DFT results

r²SCAN run on HfTiC2 (R-3m), H_i⁰, supercell of 28 atoms finished: density of states within about 0.4 eV of the Fermi level = 0.137 states/eV per atom
r2SCAN+rVV10 run on HfTiGe2Si2(110) slab (F222), slab thickness = 10.7 Å finished: density of states within about 0.2 eV of the Fermi level = 0.420 states/eV per atom
GGA-PBE run on InGaS3 (Cm), Ti substituting for Ga, 16.7% Ti finished: lattice constant a = 13.03 Å, lattice constant b = 3.879 Å, lattice constant c = 5.607 Å, mean distance from the doped site to its 4 nearest neighbours = 2.349 Å, change in volume per atom = 1.220 %
GGA-PBE run on BaSn(100) slab (Cmcm), slab thickness = 10.7 Å finished: density of states within about 0.2 eV of the Fermi level = 0.960 states/eV per atom
GGA-PBE run on MnVO4 (Pmn21) finished: formation energy = -1.98 eV/atom
LDA run on Ge2SeTe (P21/m) finished: formation energy = -0.15 eV/atom
GGA-PBE run on Sn2SiGe3 (Cmc21) (remark: doubtful) finished: elastic Debye temperature = 297.7 K
PBEsol+D3 run on α-SnO (P4/nmm), sheet, 1 layer finished: computed band gap = 2.99 eV; vs experiment: SnO (P4/nmm): optical gap = 4.2 eV (nanostructure, 1 layer, electron energy-loss onset)
GGA-PBE run on monoclinic InGaO3(100) slab, slab thickness = 12.7 Å finished: ionization energy = 6.67 eV
GGA-PBE run on Ni3Sn(100) slab (Pmmn), slab thickness = 6.4 Å finished: work function = 4.73 eV
GGA-PBE run on CoNiB2 (Amm2) finished: bulk modulus = 278 GPa
MACE-MPA-0+D3(BJ) (machine-learned potential) run on BeSnAs2(11-20) slab (R3m), slab thickness = 8.0 Å finished: surface energy = 0.80 J/m2
GGA-PBE run on Ta2AsP(100) slab (Imm2), slab thickness = 6.7 Å (remark: doubtful: it includes the strain energy of another functional's geometry) finished: surface energy = 2.38 J/m2
rigid-ion Morse (force field) run on 2H-CuAlO2(11-20) slab, slab thickness = 7.2 Å finished: surface energy = 1.49 J/m2
revPBE run on Sb2Se2Te, v_Se⁰ (3-fold site) in a sheet, supercell of 35 atoms at an in-plane biaxial strain of +1.5%, chemical potentials of the pure elements (remark: doubtful: it includes the strain energy of another functional's geometry) finished: formation energy = 1.66 eV
WC run on Sr2TiSnO6(100) slab (I4/m), slab thickness = 5.7 Å finished: electron affinity = 2.21 eV